RPBE predicts that the (11$\bar{2}$0) surface of rhombohedral ordered FeTe$_{0.5}$Se$_{0.5}$ (R$\bar{3}$m, rhombohedral) (5.5 Å film) (remark: doubtful) has a work function of 3.99 eV.
LDA gives a neutral missing W atom (next to 2 Ge and 8 Si) in orthorhombic Ge2 Si4 W3 (Fmm2, orthorhombic) (27-atom cell, from the pure elements) (remark: doubtful: it includes the strain energy of another functional's geometry) a formation energy of 3.01 eV.
PBE predicts that orthorhombic Pd1 Pt1 Si2 (Pmc2$_1$, orthorhombic) has a lattice constant a of 3.552 Å, a lattice constant b of 6.080 Å and a lattice constant c of 5.637 Å.
PBE+D4 predicts that zinc blende InAs (F$\bar{4}$3m, cubic) has a volume of 28.5 Å³/atom. In experiments on it, the volume is 27.79 Å³/atom (diffraction).
optB86b-vdW predicts that the (11-20) surface of CoCuAl3 (P3m1) (6.1 Å film) has a density of states within about 0.2 eV of the Fermi level of 0.561 states/eV per atom.
RPBE predicts that zincite (ZnO) has a calculated smallest direct gap of 0.900 eV. As measured, it has a band gap of 3.2 eV (bulk).
PET-OMat-S (machine-learned potential) predicts that a neutral Zn vacancy (next to 3 S and 1 Se) in Zn2SSe (P3m1) (under +1% of biaxial strain in the (0001) plane, 36-atom cell, from the pure elements) has a formation energy of 3.44 eV.
PBE predicts that the (010) surface of rhombohedral ordered CdSe$_{0.2}$Te$_{0.8}$ (R3m, rhombohedral) (6.9 Å film) has a mean distance to the nearest neighbour of 2.762 Å, a distance between the film's outermost nuclei of 5.079 Å and a shortest distance between two atoms of 2.616 Å.
MACE-MPA-0+D3(BJ) (machine-learned potential) gives orthorhombic O4 Sn3 Zn1 (Amm2, orthorhombic) a bulk modulus of 39 GPa.
PBEsol gives Al at the Si position (site 3 of 8) in trigonal ordered Si$_{0.5}$Ge$_{0.5}$ (P3m1, trigonal) (1 in 24) (remark: doubtful) a net spin moment of the cell of 0.259 μB and a largest spin moment on one atom of 0.012 μB.
LDA gives orthorhombic Co2 Fe1 Mn1 Ni4 (Pmm2, orthorhombic) a density of states within about 0.4 eV of the Fermi level of 1.178 states/eV per atom, a spin polarisation near the Fermi level of -0.87 % and a largest spin moment on one atom of 2.747 μB.
LDA predicts that Au at the Cu position in tetragonal Cu1 O2 Sn1 (P4mm, tetragonal) (1 in 8) (remark: doubtful: it includes the strain energy of another functional's geometry) has a substitution energy of 1.59 eV.